r²SCAN+D3(BJ) gives P_S in Ga2SSe (P-6m2) (1 out of 8) a lattice parameter along the a axis of 3.687 angstrom, a unit cell dimension c of 15.52 angstrom, a mean distance between the dopant and its 3 nearest neighbours of 2.311 angstrom and a volume change per atom of -0.877 %. PBE predicts that Lu substituting for Ba in KBa2AsBr2 (Amm2) (1 in 8) has a ΔE_sub of 1.42 eV. revPBE predicts that In substituting for Si in Ge2SiN4 (I-42d) (1 in 4) has a net spin magnetization integrated over the cell of 1 Bohr magnetons and a maximum local spin moment of 0.043 Bohr magnetons. PBE predicts that Zr_Y in CaSe4Y2 (I4_1/amd) (1 out of 8) (remark: doubtful: the moment doesn't fit the electron count, so bands are partly filled on this k-mesh) has a net spin magnetization integrated over the cell of 0.778 Bohr magnetons and a maximum local spin moment of 0.384 Bohr magnetons. PET-OMat-S (machine-learned potential) gives Sn_i^{0} in Si3Sn (R-3m) (Sn-rich limit, 32-atom supercell) a formation energy E_f of 2.98 eV. PBEsol gives the (100) surface of LaSiGeTaO8 (I-4m2) (6.9 Å film) a surface energy γ of 0.65 J/m2. PBE predicts that the AsGa3Sb2(100) surface (I-4m2) (d_slab = 8.5 Å) (remark: doubtful: it includes the strain energy of another functional's geometry) has a surface energy γ of 0.45 J/m2. optB88-vdW predicts that C2N2Ti3V (R3m) (remark: doubtful: it includes the strain energy of another functional's geometry) has a heat of formation of -1.48 eV per atom. LDA gives Vac_N^{0} (next to 4 Si) in GeN8Si5 (R-3m) (28-atom supercell) (remark: doubtful) a net spin magnetization integrated over the cell of 0.254 Bohr magnetons and a maximum local spin moment of 0.046 Bohr magnetons. r²SCAN+D3(BJ) gives Vac_Hf^{0} in HfPtS4 (C2/m) (36-atom supercell) an average nearest-neighbor outward relaxation at the defect site of -0.380 angstrom and a maximum displacement of a host atom from its unrelaxed position of 0.767 angstrom. PET-MAD-S 1.6 (machine-learned potential) gives Mg3SSe5Zn3 (Cm) a heat of formation of -1.17 eV per atom. PBEsol predicts that B substituting for C (site 2 of 2) in Hf4C3N (R-3m) (1 in 12) (remark: doubtful: it includes the strain energy of another functional's geometry) has a ΔE_sub of 1.26 eV. PET-OMat-S (machine-learned potential) gives Vac_Te^{0} in GaLi3SrTe4 (P-43m) (36-atom cell, chemical potentials of the pure elements) a formation energy E_f of 1.51 eV. PET-OMAD-S (machine-learned potential) gives the (101) facet of argutite (GeO2) (d_slab = 9.7 Å) a surface energy γ of 1.61 J/m2. r2SCAN predicts that Cu substituting for Mg in perovskite KMgF3 (Pm-3m) (1 in 8) has a net spin magnetization integrated over the cell of 1 Bohr magnetons and a maximum local spin moment of 0.797 Bohr magnetons. LDA gives MoSi6Ti2 (C222) an electronic DOS in a window of about ±0.4 eV centered on the Fermi energy of 0.318 states/eV per atom. PBE+D3(BJ) gives a 2D sheet of In2SSe (Cm) (layer number N = 1) an avg. NN distance r_NN of 2.578 angstrom, a geometric thickness (center to center of the outermost atoms) of 5.455 angstrom, a lattice parameter along the a axis of 3.938 angstrom and a length of lattice vector b of 13.62 angstrom. PBE gives the (11-20) surface of ferroelectric LiTaO3 (R3c) (5.2 Å film) a calculated bandgap of 3.83 eV. Experimentally, bulk LiTaO3 (R3c) has a band gap of 4.7 eV. PBEsol predicts that the CaSb2Zn2(11-20) surface (P-3m1) (d_slab = 4.4 Å) has an EA of 3.36 eV. PBE gives the CuW(110) surface (P4/mmm) (d_slab = 3.7 Å) an electronic DOS in a window of about ±0.2 eV centered on the Fermi energy of 0.600 states/eV per atom. PW91 gives β-Co a magnetic moment of 1.63 Bohr magnetons per atom. As measured, it has a saturation moment per atom of 1.7 μB (fcc, approximate value). HSE06@PBE predicts that Ag2LiNaO2 (C2/c) has a calculated largest E_g near the Fermi energy of 2.083 eV and a calculated energy gap between occupied and unoccupied states of 2.083 eV. HSE06@PBE predicts that the AlInN2(100) surface (Pna2_1) (d_slab = 14.4 Å) has a VBM depth below vacuum of 6.11 eV. PBEsol gives the η-AuSn4(001) surface (Ccce) (d_slab = 9.8 Å) a surface energy γ of 0.59 J/m2. MACE-MPA-0 (machine-learned potential) predicts that RuPd2NiSi8 (Cm) has a bulk modulus B of 125 GPa. PBE0 predicts that HK3Te (Pm-3m) has a calculated bandgap of 4.64 eV. PW91 predicts that a 2D sheet of Cl3Cr has a VBM depth below vacuum of 6.83 eV. PW91 predicts that the (100) surface of TaNO (C2/m) (12.4 Å film) has an EA of 4.69 eV. PBE predicts that AsPTa2 (Imm2) has a cell volume per atom of 16.8 Å³ per atom. r²SCAN+D3(BJ) gives Cd_Ga (site 3 of 4) in Ga4SeTe3 (P3m1) (x_Cd = 6.25%) a lattice parameter along the a axis of 4.028 angstrom, a unit cell dimension c of 16.54 angstrom, a mean distance between the dopant and its 4 nearest neighbours of 2.703 angstrom and a volume change per atom of 0.469 %. PBE predicts that the HfN2Ti(110) surface (P4/mmm) (d_slab = 4.3 Å) has a work function Φ of 2.49 eV. r2SCAN predicts that the (010) surface of monoclinic Cu2GeS3 (Cc) (11.1 Å film) has a calculated minimum direct band gap of 0.639 eV. As measured, bulk Cu2GeS3 (Cc) has a band gap of 1.59 eV (exciton photoluminescence).